Computed values

DFT-LDA predicts that a freestanding sheet of GeCrTe3 (+2.4% in-plane biaxial strain) has a calculated bandgap of 0.55 eV. HSE06@PBE predicts that CdZnC2O6 [R-3] has a calculated bandgap of 5.27 eV. Experimentally, unstrained MgSiO3 (enstatite, Pbca) has a band gap of 8.8 eV (300 K, normal-incidence specular reflectance). r2SCAN meta-GGA predicts that clinoenstatite (MgSiO3) [P21/c] (+3.6% uniaxial strain along [100], other dimensions held) has a calculated bandgap of 5.28 eV. r2SCAN meta-GGA gives Ge3Si5 [Cmm2] (at 6 GPa) a calculated bandgap of 0.49 eV. DFT (PBEsol) predicts that Nb2Ta2HfN5 [I4mm] (-1.6% (001) biaxial strain) has a calculated bandgap of 0.00 eV. r2SCAN meta-GGA gives cubic ZnRbF3 a calculated bandgap of 4.60 eV. GW (G0W0@PBE) gives beta-NaS (+0.5% (0001) biaxial strain) a calculated bandgap of 2.98 eV. HSE06@PBE gives Rb4GeS4 [P-43m] (-4.5% biaxial strain in the (001) plane) a calculated bandgap of 3.60 eV. HSE06@PBE gives rhombohedral perovskite NbKO3 (-0.5% strain applied along the [11-20] axis) a calculated bandgap of 4.16 eV. When GeO2 (P42/mnm) is measured, the band gap is 4.68 eV (rutile). DFT (PBE) predicts that rutile GeO2 has a calculated bandgap of 1.61 eV. DFT (PBE) gives Sr2NCl [R-3m] (+2% biaxial strain in the (0001) plane) a calculated bandgap of 1.85 eV. Measurements on unstrained In2Ba3O6 (tetragonal, I4/mmm) find a band gap of 2.8 eV (powder). PBEsol0 predicts that In2Ba3O6 [I4/mmm] (-0.8% (100) biaxial strain) has a calculated bandgap of 2.95 eV. DFT (PBEsol) predicts that SbAsV2O8 [P1] has a calculated bandgap of 1.24 eV. DFT (PBE) gives Ge2Sb2Se2Te3 [Cm] (+4.5% (001) biaxial strain) (remark: doubtful: the gap is so narrow that the bands may be crossed or inverted) a calculated bandgap of 0.06 eV. MS2 predicts that Pd2InBi [Pmn21] (on the lattice of Pd2InSb) has a calculated bandgap of 0.00 eV. DFT (PBE) gives Al8Ir3Ti [Cmmm] a calculated bandgap of 0.00 eV. PBE+D3 predicts that Ga3InSe3S [P3m1] (3 GPa) has a calculated bandgap of 0.74 eV. DFT (PBEsol) gives Al3ScO6 [Cm] (+1% (100) biaxial strain) a calculated bandgap of 4.34 eV. PBE0@PBE gives AlGa2AsSb2 [Imm2] (-3% (001) biaxial strain) a calculated bandgap of 1.57 eV. Measurements on unstrained SiO2 (α-quartz, P3121) find a band gap of 8.9 eV. HSE06@PBE gives high quartz (SiO2) (-1.2% (10-10) biaxial strain) a calculated bandgap of 7.40 eV. HSE06@PBE gives AgCsO [I4/mmm] (initialized in the I-4m2 phase) a calculated bandgap of 2.95 eV. HSE06@PBE gives AlBNP [P-6m2] (-2% strain applied along the [11-20] axis) a calculated bandgap of 0.43 eV. When unstrained TiO2 (rutile, P42/mnm) is measured, the band gap is 3.05 eV (crystalline). r2SCAN0 predicts that rutile TiO2 [P42/mnm] (+2.4% biaxial strain in the (100) plane, other dimensions held) has a calculated bandgap of 4.29 eV. DFT (PBE) gives NbBGe2 [R3m] (10 GPa) a calculated bandgap of 0.00 eV. DFT (PBEsol) predicts that W3GeSi5 [Imm2] has a calculated bandgap of 0.00 eV. r2SCAN meta-GGA predicts that Fe3MgSe4 [P-4m2] (ferromagnetic) has a calculated bandgap of 0.00 eV. HSE06@PBE predicts that Nb2LiKO6 [R3] (in the unit cell of LiAgNb2O6) has a calculated bandgap of 5.65 eV. DFT (PBEsol) gives Zn5MgS6 [P3m1] a calculated bandgap of 2.15 eV. DFT (PBEsol) gives Ti3SrBa2O9 [Cm] (+0.5% (001) biaxial strain) a calculated bandgap of 2.16 eV. DFT (PBE) predicts that CdSn2S3 [P-3m1] has a calculated bandgap of 0.27 eV. GW (G0W0@PBE) gives BeLiSb [P63/mmc] a calculated bandgap of 1.47 eV. When unstrained HgGa2S4 (I-4) is measured, the band gap is 2.84 eV (300 K, same data interpreted as direct gap, unpolarized, optical measurements). GLLB-SC gives defect chalcopyrite HgGa2S4 [I-4] (+0.5% biaxial strain in the (001) plane) a calculated bandgap of 2.96 eV.